PBE+D3(BJ) run on antiperovskite Sr3PbO (Pm-3m) finished: longitudinal speed of sound in a polycrystal = 3.968 km/s, transverse speed of sound in a polycrystal = 2.506 km/s, elastic Debye temperature = 270.8 K
SevenNet-0 (machine-learned potential) run on hexagonal ZnNiAg (P-62m, hexagonal) finished: shear modulus (Hill average) = 17.74 GPa, Young's modulus (Hill average) = 50.62 GPa, elastic constant C11 = 122.5 GPa, elastic constant C12 = 106.0 GPa, elastic constant C13 = 107.0 GPa, elastic constant C33 = 155.7 GPa
PBEsol run on Pb2HfTiO6 (I4mm) finished: formation energy = -2.53 eV per atom
r2SCAN run on monoclinic Sn2CuGeO4 (Cm, monoclinic) finished: magnetic moment = 0.12 μB per atom
r2SCAN run on monoclinic Zr2Hf4CN5 (Cm, monoclinic) finished: density of states within about 0.4 eV of the Fermi level = 0.266 states/eV per atom
PBEsol run on Cu2O (Pn-3m), +0.75% biaxial strain in the (001) plane finished: computed smallest direct gap = 0.511 eV; vs observed: unstrained Cu2O (Pn-3m): band gap = 2.17 eV (0 K)
r2SCAN run on 4H-SiC (P63mc, hexagonal), under an applied pressure of 7.5 GPa finished: volume = 10.0 Å³ per atom; vs observed: SiC (R3m) at ambient pressure: volume = 10.33 Å³/atom (diffraction)
LDA run on tetragonal NbScO4 (P-4m2, tetragonal) finished: computed band gap = 1.76 eV; vs observed: NbScO4 (monoclinic wolframite-type, P2/c): band gap = 4.8 eV (powder, UV-vis diffuse reflectance)
PBE+D3 run on monoclinic SiGe2N4 (P21/m, monoclinic), +6.75% [001]/[010] shear strain finished: hole mass (harmonic mean over directions) = 1.242 m_e
PET-OMAD-S (machine-learned potential) run on orthorhombic GaLiS2 (Pmmm, orthorhombic) finished: formation energy = -0.63 eV per atom
GFN1-xTB (tight binding) run on monoclinic ordered Sn0.125Si0.875C (Pm, monoclinic), +4.5% [010]/[001] shear strain finished: electron effective mass = 0.58 electron masses
PBEsol run on trigonal AlBaSiH (P3m1, trigonal), (0001) plane strained biaxially by -2.4%, remaining dimensions unchanged finished: computed band gap = 0.70 eV